{"compound": "ordered Si0.5Sn0.5", "space_group": "#216", "method": "HSE06", "computed bandgap [eV]": 1.00}
{"compound": "ordered Ge0.125Si0.875", "space_group": "#160", "system": "+1.5% uniaxial strain along [0001]", "method": "PBEsol", "computed bandgap [eV]": 0.37}
{"compound": "SnSi3C2Ge2", "space_group": "Pmm2", "method": "PBE+D3", "computed bandgap [eV]": 0.00}
{"compound": "beta-cristobalite silica", "space_group": "#122", "method": "B3LYP", "computed bandgap [eV]": 7.84, "observed": "SiO2 (amorphous): band gap = 8.9 eV (approximate)"}
{"compound": "CaZnSi2O6 clinopyroxene", "method": "PBE0@PBE", "computed bandgap [eV]": 7.10}
{"compound": "ordered Cd0.5Zn0.5Se", "space_group": "#156", "method": "PBEsol", "computed bandgap [eV]": 0.66, "observed": "Cd0.5Zn0.5Se (alloy, F-43m): band gap = 2.1 eV (experimental value quoted from Adachi's 2009 compilation)"}
{"compound": "W2MoS3Se3", "space_group": "#8", "system": "+1.5% biaxial strain in the (001) plane", "method": "optB86b-vdW", "computed bandgap [eV]": 0.76}
{"compound": "ordered AlAs0.25Sb0.5P0.25", "space_group": "#6", "method": "PBEsol+D3(BJ)", "computed bandgap [eV]": 0.39}
{"compound": "Cu2ScAlO4", "space_group": "#164", "method": "RPBE", "computed bandgap [eV]": 1.66}
{"compound": "CoCrS2Br2", "system": "sheet", "method": "revPBE", "computed bandgap [eV]": 0.00}
{"compound": "VAlO3", "space_group": "#155", "method": "LAK", "computed bandgap [eV]": 0.00}
{"compound": "ordered MgSe0.5Te0.5", "space_group": "#31", "method": "PBEsol+D3", "computed bandgap [eV]": 2.08}